Calculated properties

Al2LaPtGa [No. 107] was studied in PET-MAD-S 1.6 (machine-learned potential), where its shear modulus (Hill average) equals 38.31 GPa, its Young's modulus (Hill average) equals 98.94 GPa, its elastic constant C11 equals 124.7 GPa, its elastic constant C12 equals 38.57 GPa, its elastic constant C13 equals 65.03 GPa and its elastic constant C33 equals 130.9 GPa.
Within PBEsol, CaRhP [I41md] is found to have a resistivity times mean free path, ρλ (in the basal plane) of 18.47 10⁻¹⁶ Ω m², a resistivity times mean free path, ρλ (along c) of 32.86 10⁻¹⁶ Ω m², a Poisson's ratio (Hill average) of 0.344, a longitudinal speed of sound in a polycrystal of 5.589 km/s, a transverse speed of sound in a polycrystal of 2.726 km/s and an elastic Debye temperature of 343.7 K.
In3GaSe2S2 [No. 160] (+1.5% uniaxial strain along [11-20]) was studied in DD-RSH-CAM+SOC, where its calculated band gap equals 1.6 eV.
Sc2GaN3 [No. 71] was studied in r2SCAN, where its bulk modulus equals 214 GPa.
CaPdRuSiGe [C2221] was studied in rev-vdW-DF2, where its volume equals 18 Å³ per atom.
MgLu2Zn [No. 123] was studied in r2SCAN, where its phonon-limited resistivity at 300 K equals 29 μΩ cm.
Within HSE06, InLaYAl [No. 216] is found to have a density of states within about 0.2 eV of the Fermi level of 0.344 states/eV per atom and a mean Fermi velocity of 5.642 10⁵ m/s.
In the lab, ZnGa2GeN4 (alloy, P63mc) shows a band gap of 3.02 eV. ZnGa2GeN4 [No. 25] was studied in rMGGAC, where its calculated smallest direct gap equals 1.161 eV.
Within r2SCAN+rVV10, CoCuSn2 [No. 164] is found to have a volume of 17 Å³ per atom.
ZrTaAg [No. 129] was studied in AM05, where its formation energy equals -0.1 eV per atom.
BaMg2AgGa [I4mm] was studied in r2SCAN, where its density equals 4.597 g/cm³, its mean distance to the nearest neighbour equals 2.913 Å, its lattice constant a equals 4.770 Å, its lattice constant c equals 11.54 Å and its mean distance from the Ag site to its 5 nearest neighbours equals 2.849 Å.
Hf4TaW3Si4 [No. 121] (-1.5% biaxial strain in the (001) plane) was studied in HISS, where its calculated band gap equals 0.0 eV.
Within r2SCAN, IrPdO4 [No. 65] (+0.75% biaxial strain in the (001) plane) (remark: without LO-TO splitting) is found to have a highest zone-center phonon of 707 cm⁻¹.
Within LDA (VWN), TiPt2Se6 [P-3m1] (at 6 GPa) is found to have a calculated band gap of 0.0 eV.
Within LDA, WC-type molybdenum phosphide (-1.5% biaxial strain in the (11-20) plane) is found to have a density of states within about 0.2 eV of the Fermi level of 0.380 states/eV per atom, a mean Fermi velocity of 6.362 10⁵ m/s, an energy relative to the unstrained cell of 9.991 meV/atom and a mean in-plane stress, positive in tension of -7.746 GPa.
zirconium silicate [No. 141] (+2% biaxial strain in the (110) plane, other dimensions held) was studied in r2SCAN, where its calculated smallest direct gap equals 5.206 eV.
CoNi2Ge3 [No. 123] was studied in LDA, where its calculated band gap equals 0.0 eV.
SrCaYAgSe4 [No. 10] was studied in SevenNet-l3i5 (machine-learned potential), where its volume equals 27 Å³ per atom.
GaAl3PAs3 [No. 8] (-1% biaxial strain in the (010) plane) was studied in r2SCAN, where its volume equals 22 Å³ per atom.
Within r2SCAN, LiAl2BiO6 [R3] is found to have a volume of 10 Å³ per atom.
Within r2SCAN+rVV10, TaPt2S2Se4 [No. 156] is found to have a lattice constant a of 3.589 Å, a lattice constant c of 17.24 Å, a density of 8.210 g/cm³ and a mean distance to the nearest neighbour of 2.487 Å.
Within LAK, CdZn4Se4Te [No. 160] (at 2 GPa) is found to have a calculated smallest direct gap of 0.591 eV.
Mg2ZrN2 [No. 164] (-2% uniaxial strain along [0001]) was studied in r2SCAN, where its calculated band gap equals 0.0 eV.
Within PBEsol, Hf4Ge3C [Pm-3m] is found to have a bulk modulus of 144 GPa.
Cu2In [C2/c] was studied in HSE06, where its calculated band gap equals 0.0 eV.
Ti2FeH2 [I4/mmm] was studied in PBEsol+DMFT, where its largest lasting moment of a d shell in the paramagnet equals 0.101 μB, its largest instantaneous moment of a d shell equals 1.713 μB and its mass enhancement of the quasiparticles equals 1.212.
Within PBEsol, Ta2RuAl3 [No. 166] is found to have a formation energy of -0.4 eV per atom.
hexagonal Li3P [P63/mmc] was studied in PBEsol (remark: without LO-TO splitting), where its highest zone-center phonon equals 492 cm⁻¹.
BaPtAu4 [No. 65] was studied in LDA, where its lowest optical phonon at the zone centre (negative if imaginary) equals 57.73 cm⁻¹.
Within HSE06, Fr2CuCl5 [No. 123] is found to have a density of states within about 0.2 eV of the Fermi level of 0.313 states/eV per atom, a spin polarisation near the Fermi level of 66.49 %, a shear modulus (Hill average) of 6.13 GPa, a Young's modulus (Hill average) of 15.41 GPa, an elastic constant C11 of 16.72 GPa and an elastic constant C12 of 4.81 GPa.
Within MACE-MPA-0 (machine-learned potential), Cu2CdGeSeTe3 [No. 8] (+1.5% biaxial strain in the (001) plane) (remark: without LO-TO splitting) is found to have a highest zone-center phonon of 207 cm⁻¹.
Within LDA, Li7O2I3 [No. 139] is found to have a mean electronic relative permittivity of 4.138 and a long-wavelength refractive index (mean over directions) of 2.034.